When CdZn2STe2 [Cm] is calculated with hybrid DFT (HSE06), the cell volume per atom is 28 Å³/atom.
When Hf2N2O [I4/mmm] is calculated with DFT (PBEsol) (remark: doubtful: it relaxed to a cell whose proportions differ from the given one's by over 8%), the cell volume per atom is 17 Å³/atom.
When AuCu2Al3 [P4/mmm] is calculated with EAM (force field), the cell volume per atom is 16 Å³/atom.
When RaIrPtSe4O2 [C2] is calculated with DFT (PBEsol), the cell volume per atom is 22 Å³/atom.
We ran DFT (PBEsol) on Fe5CoPd3Pt [Pmm2] and found that its cell volume per atom is 13 Å³/atom.
We ran hybrid DFT (HSE06) on RuPt4Pd [P4/mmm] (remark: doubtful: the cells may be in different spin or electronic states, so their differences needn't come from the stated change) and found that its cell volume per atom is 15 Å³/atom.
When Rh2PdZn3 [P4/mmm] is calculated with MACE-MPA-0 (machine-learned potential), the cell volume per atom is 14 Å³/atom.
We ran DFT (PBEsol) on ordered SnZr0.5Ti0.5O3 [I4mm] and found that its cell volume per atom is 13 Å³/atom.
We ran PET-OMat-S (machine-learned potential) on ordered PbSnSe0.5TeS0.5 [Pm] and found that its cell volume per atom is 32 Å³/atom.
We ran DFT (PBEsol) on Co3PdNi2 [P3m1] and found that its cell volume per atom is 11 Å³/atom.
When HfTi7N4 [Imm2] is calculated with DFT (r2SCAN), the cell volume per atom is 13 Å³/atom.
We ran DFT (r2SCAN) on Zr2MoN3 [C2/m] and found that its cell volume per atom is 11 Å³/atom.
We ran DFT (PBEsol) on Fe3CoNi2Ge3 [Amm2] and found that its cell volume per atom is 12 Å³/atom.
We ran HSEsol on Ba2SrAg3O6 [C2/m] and found that its cell volume per atom is 16 Å³/atom.
We ran SevenNet-l3i5 (machine-learned potential) on CoFe2Se4 [C2/m] and found that its cell volume per atom is 17 Å³/atom.
When Pb3O4 [P2_1/c] is calculated with rev-vdW-DF2, the cell volume per atom is 19 Å³/atom. In experiments on Pb3O4 (Pbam), the volume is 18.19 Å³/atom (180 K, diffraction).
When ScCuO2 [Cmcm] is calculated with DFT (r2SCAN), the cell volume per atom is 13 Å³/atom. Experiment gives ScCuO2 (P63/mmc) a volume of 12.74 Å³/atom (290 K, diffraction).
We ran PET-OMat-S (machine-learned potential) on NiCo2Pt [P3m1] and found that its cell volume per atom is 12 Å³/atom.
When pyrochlore Lu2Ge2O7 [Fd-3m] is calculated with DFT (r2SCAN), the cell volume per atom is 11 Å³/atom. As measured, Lu2Ge2O7 (P41212) has a volume of 12.57 Å³/atom (diffraction).
We ran DFT (PBEsol) on Mg8Au3Bi2 [Cmmm] and found that its cell volume per atom is 23 Å³/atom.
We ran PET-OMat-S+D3(BJ) (machine-learned potential) on AuGaTe2 [I-42d] and found that its cell volume per atom is 30 Å³/atom.
We ran N12 on PdCd3 [P6_3/mmc] and found that its cell volume per atom is 20 Å³/atom.
When HfPt6Ag [P4/mmm] is calculated with PET-OMat-S (machine-learned potential), the cell volume per atom is 16 Å³/atom.
When BaCaPb4 [Pnma] is calculated with PET-MAD-S 1.6 (machine-learned potential), the cell volume per atom is 34 Å³/atom.
We ran DFT (r2SCAN) on Ta3Ti3In2 [I4mm] and found that its cell volume per atom is 18 Å³/atom.
We ran DFT (PBEsol) on Sn3C5 [P-43m] and found that its cell volume per atom is 13 Å³/atom.
We ran DFT (r2SCAN) on Cu5PdIn2SnSb [Pm] and found that its cell volume per atom is 17 Å³/atom.
When zinc-blende MgSe [F-43m] is calculated with DFT (r2SCAN), the cell volume per atom is 26 Å³/atom.
We ran hybrid DFT (HSE06) on Mg2HfPb [P4/mmm] and found that its cell volume per atom is 22 Å³/atom.
When Nd2Ni2Al [Immm] is calculated with DFT (PBEsol), the cell volume per atom is 19 Å³/atom.
We ran CHGNet 0.3.0 (machine-learned potential) on LaMnO3 [R-3c] and found that its cell volume per atom is 12 Å³/atom. When it is measured, the volume is 11.60 Å³/atom (diffraction).
We ran DFT (r2SCAN) on In2AlN2P [C2] and found that its cell volume per atom is 17 Å³/atom.